Calculated properties

According to DFT (r2SCAN), Ti3Mo2 (R-3m) (+2% biaxial strain in the (0001) plane) has an average volume per atom of 16.6 Å^3/atom.
At the hybrid DFT (HSE06) level, CdSiTeO6 (P312) shows an average volume per atom of 11.4 Å^3/atom.
At the DFT (r2SCAN) level, Pb3Sn3S2Se4 (P-3m1) shows an average volume per atom of 27.4 Å^3/atom.
At the TM level, Y2AsO2 (I4/mmm) shows an average volume per atom of 17.9 Å^3/atom.
At the rev-vdW-DF2 level, 2H-gallium(II) sulfide (-0.75% uniaxial strain parallel to [0001]) shows an average volume per atom of 21.5 Å^3/atom. Measurements on unstrained GaS (P63/mmc) find a volume of 21.57 Å³/atom (diffraction).
According to SOGGA11, tungstic oxide (Pnma) (remark: doubtful) has an average volume per atom of 14.0 Å^3/atom. In experiments on WO3 (P21/c), the volume is 13.24 Å³/atom (diffraction).
At the PET-OMAD-S (machine-learned potential) level, LiNbS3 (Amm2) shows an average volume per atom of 22.7 Å^3/atom.
According to hybrid DFT (HSE06), Sc2FeCuCo4C2 (I4/mmm) has an average volume per atom of 10.9 Å^3/atom.